Simulation summary

## Ru$_{2}$Ga$_{2}$Cu$_{3}$CaO$_{12}$ in No. 201
DFT-HSE06 results
computed smallest valence-to-conduction band separation at the same k-point: 1.83 eV

## NaZn2AlTe4 in I-42m
DFT-HSE06 results
computed smallest valence-to-conduction band separation at the same k-point: 2.19 eV
computed band gap including spin-orbit coupling: 1.93 eV
computed minimum direct band gap with spin-orbit coupling: 1.93 eV

## RbTl4Cl5 in Immm
DFT-HSE06 results
computed smallest valence-to-conduction band separation at the same k-point: 3.48 eV
computed band gap including spin-orbit coupling: 3.22 eV
computed minimum direct band gap with spin-orbit coupling: 3.24 eV

## CaMo2O(PO4)2 in Pnma
DFT-HSE06 results
computed smallest valence-to-conduction band separation at the same k-point: 2.85 eV

## Bi$_{4}$ScPaCa$_{2}$ in No. 10
r2SCAN+rVV10 results
computed smallest valence-to-conduction band separation at the same k-point: 0.40 eV
computed band gap including spin-orbit coupling: 0.10 eV

## EuCsS$_{2}$ in No. 194
DFT-HSE06 results
computed smallest valence-to-conduction band separation at the same k-point: 1.46 eV

## C$_{2}$H$_{6}$N$_{8}$O$_{3}$Pb in No. 14
r2SCAN+rVV10 results
computed smallest valence-to-conduction band separation at the same k-point: 4.26 eV
computed band gap including spin-orbit coupling: 4.12 eV

## PtNa$_{2}$TeO$_{6}$ in No. 163
DFT-HSE06 results
computed smallest valence-to-conduction band separation at the same k-point: 4.00 eV
computed band gap including spin-orbit coupling: 3.90 eV
computed minimum direct band gap with spin-orbit coupling: 3.90 eV

## Pu$_{2}$CuTlO$_{8}$ in No. 65
DFT-HSE06 results
computed smallest valence-to-conduction band separation at the same k-point: 0.93 eV

## K2TlRhCl8 in P2/m
r2SCAN+rVV10 results
computed smallest valence-to-conduction band separation at the same k-point: 1.48 eV
computed band gap including spin-orbit coupling: 1.41 eV

## CeRuH5 in Immm
DFT-HSE06 results
computed smallest valence-to-conduction band separation at the same k-point: 1.56 eV

## RhCs$_{2}$Br$_{2}$Cl$_{4}$ in No. 139
DFT-HSE06 results
computed smallest valence-to-conduction band separation at the same k-point: 0.85 eV

## RbK2UCl6 in R3
DFT-HSE06 results
computed smallest valence-to-conduction band separation at the same k-point: 3.07 eV

## C$_{12}$H$_{8}$ClNO$_{5}$S in No. 2
r2SCAN+rVV10 results
computed smallest valence-to-conduction band separation at the same k-point: 2.47 eV

## Cr$_{5}$AgS$_{8}$ in No. 11
DFT-HSE06 results
computed smallest valence-to-conduction band separation at the same k-point: 1.38 eV

## C$_{6}$H$_{18}$I$_{6}$N$_{2}$Pb in No. 14
DFT-HSE06 results
computed smallest valence-to-conduction band separation at the same k-point: 2.88 eV
computed band gap including spin-orbit coupling: 2.00 eV
computed minimum direct band gap with spin-orbit coupling: 2.00 eV

## IrAlLaO$_{6}$ in No. 163
DFT-HSE06 results
computed smallest valence-to-conduction band separation at the same k-point: 2.01 eV

## rhombohedral stannous telluride
DFT-HSE06 results
computed smallest valence-to-conduction band separation at the same k-point: 0.34 eV
computed band gap including spin-orbit coupling: 0.18 eV
computed minimum direct band gap with spin-orbit coupling: 0.18 eV
measured: SnTe (Fm-3m): band gap 0.2 eV; SnTe (NaCl type, Fm-3m): band gap 0.18 eV (300 K)

## Ca$_{4}$SrP$_{8}$ in No. 12
GW (G₀W₀@r2SCAN) results
computed smallest valence-to-conduction band separation at the same k-point: 2.16 eV
renormalisation factor Z at the valence-band maximum: 0.75
CBM quasiparticle weight Z: 0.78
computed band gap including spin-orbit coupling: 2.16 eV
computed minimum direct band gap with spin-orbit coupling: 2.16 eV

## CsGaCl3 in P-1
DFT-HSE06 results
computed smallest valence-to-conduction band separation at the same k-point: 5.06 eV
computed band gap including spin-orbit coupling: 5.03 eV

## Ru$_{3}$Sr$_{6}$O$_{14}$ in No. 143
DFT-HSE06 results
computed smallest valence-to-conduction band separation at the same k-point: 1.21 eV

## TcSr$_{3}$Na$_{3}$O$_{8}$ in No. 166
DFT-HSE06 results
computed smallest valence-to-conduction band separation at the same k-point: 1.78 eV
computed band gap including spin-orbit coupling: 1.73 eV

## Tl2USnTe4 in P2/m
DFT-HSE06 results
computed smallest valence-to-conduction band separation at the same k-point: 1.01 eV

## Ga$_{2}$LiRbBr$_{8}$ in No. 148
DFT-HSE06 results
computed smallest valence-to-conduction band separation at the same k-point: 4.79 eV
computed band gap including spin-orbit coupling: 4.62 eV
computed minimum direct band gap with spin-orbit coupling: 4.62 eV